DFT results

r2SCAN+rVV10 predicts that Ca5SrTe6 in C2/m, no. 12 (remark: without LO-TO splitting) has a highest zone-center phonon of 217 cm-1. r2SCAN gives MgGe2O5 in P-1 (remark: without LO-TO splitting) a highest zone-center phonon of 858 cm-1. r2SCAN gives weberite-type Ag2F7GaMg (remark: has imaginary modes; without LO-TO splitting) a highest zone-center phonon of 583 cm-1. r2SCAN+rVV10 predicts that elemental bromine (Br) in Cmce, no. 64 (remark: has imaginary modes; without LO-TO splitting) has a highest zone-center phonon of 266 cm-1. Measurements on it find a highest zone-centre phonon of 301 cm⁻¹ (Raman spectroscopy).